Simulation summary

When Ba2 La1 O6 Ru1 (#148) is calculated with MACE-MPA-0 (machine-learned potential), the formation energy is -2.52 eV/atom.

As measured, MgZn2 (P63/mmc) has a volume of 16.23 Å³/atom (diffraction). We ran SevenNet-0 (machine-learned potential) on C14 Laves phase MgZn2 and found that its average volume per atom is 16.8 Å^3/atom.

When a thin film exposing the (0001) face of Cd2 P2 Sr1 (film thickness ~15 Å, plane indexed on the ordered lattice, Mg replacing the outermost Cd atoms) is calculated with DFT (PBEsol), the CBM depth below vacuum is 2.85 eV.

When a vanadium dopant on a Ta site (site 1 of 3) in C7 Ta5 Zr2 (#2) (1/10 substitution) is calculated with DFT (r2SCAN), the density of states N(E) averaged over approximately EF ± 0.4 eV is 0.315 states/eV per atom.

We ran DFT (PBE) on Ge7 Si4 Sn1 (#8) and found that its cell length a is 15.06 Å, its b-axis lattice constant is 4.042 Å, its cell parameter along the c axis is 9.657 Å and its β (conventional cell) is 105.9 deg.

We ran PBE+D3 on an Al dopant on a Sn site (site 1 of 2) in Ge1 O8 Si1 Sn2 (#44) (1/8 substitution) and found that its computed largest spacing between adjacent energy levels near the Fermi level is 1.963 eV and its computed energy of the lowest unoccupied state relative to the highest occupied state is 0.000 eV.

We ran PBE+D3(BJ) on Al2PAs (R3m) (remark: doubtful: it includes the strain energy of another functional's geometry) and found that its formation energy is -0.50 eV/atom.

We ran DFT (PBEsol) on GaAlN2 (R-3m) and found that its average volume per atom is 8.9 Å^3/atom.

We ran PET-OMat-S (machine-learned potential) on a (110) slab of Co1 Fe1 Ni2 (#25) (4.1 Å thick film) and found that its γ_surf is 2.01 J m-2.

We ran DFT (PBE) on S-phase MgCuAl2 and found that its density of states N(E) averaged over approximately EF ± 0.4 eV is 0.267 states/eV per atom.

We ran PBE+D3(BJ) on a neutral Li interstitial in S2 Se2 Ta1 W1 (#187) (24-site supercell, all Δμ = 0 relative to the elemental phases) and found that its defect formation energy is -1.53 eV.

When a (001) slab of K1 Na1 Te1 (#62) (4.6 Å thick film) is calculated with DFT (PBEsol), the IP is 3.14 eV.

We ran DFT (PBEsol) on N8 Pb1 Si5 (#166) and found that its cell length a is 5.652 Å and its cell parameter along the c axis is 14.27 Å.

We ran revPBE on a (010) film of ZrO2 (about 8 Å thick) and found that its CBM depth below vacuum is 1.54 eV.

When a sheet of WMoS2Se2 (Pm) (1 layer) is calculated with PBE+D3(BJ), the formation energy is -0.69 eV/atom.

We ran DFT (PBE) on a sheet of SnGeSe2 (remark: doubtful) and found that its CBM depth below vacuum is 3.97 eV.

When a (100) slab of Cu2 La1 Si2 (#139) (6.2 Å thick film) is calculated with DFT (PBE), the vacuum work function is 3.86 eV.

When a neutral Ga vacancy (site 2 of 3) in InGaN2 (Cm) (36-atom cell, from the pure elements) is calculated with DFT (LDA) (remark: doubtful: it includes the strain energy of another functional's geometry), the defect formation energy is 7.59 eV.

As measured, BiSeI (Pnma) has a volume of 32.34 Å³/atom (293 K, diffraction). When bismuth selenoiodide (BiSeI) (#62) is calculated with DFT (PBE), the average volume per atom is 37.7 Å^3/atom.

When a (110) slab of B2 Co1 Fe2 Ni1 (#42) (5.4 Å thick film) is calculated with DFT (PBE), the mean nearest-neighbour (NN) spacing is 2.048 Å, the film thickness measured between the outermost atomic centers is 4.690 Å and the minimum nearest-neighbour distance is 1.959 Å.

When a (010) slab of Al1 Ga1 N6 Sc4 (#12) (13.8 Å thick film) is calculated with vdW-DF-cx, the CBM depth below vacuum is 2.41 eV.

In experiments on unstrained CdO (Fm-3m), the optical gap is 2.5 eV (direct). We ran DFT (PBEsol) on wurtzite cadmium oxide (ε_biaxial = -1%, strain plane (0001)) and found that its computed energy of the lowest unoccupied state relative to the highest occupied state is 0.000 eV and its computed largest spacing between adjacent energy levels near the Fermi level is 0.228 eV.

We ran DFT (r2SCAN) on Cl5 K1 Na4 (#12) and found that its cell length a is 6.992 Å, its b-axis lattice constant is 4.043 Å and its cell parameter along the c axis is 16.81 Å.

When a neutral Zr-on-Ni antisite in Zr2Ni (I4/mcm) (24-atom cell, Ni-rich) is calculated with DFT (r2SCAN) (remark: doubtful: it includes the strain energy of another functional's geometry), the defect formation energy is 3.44 eV.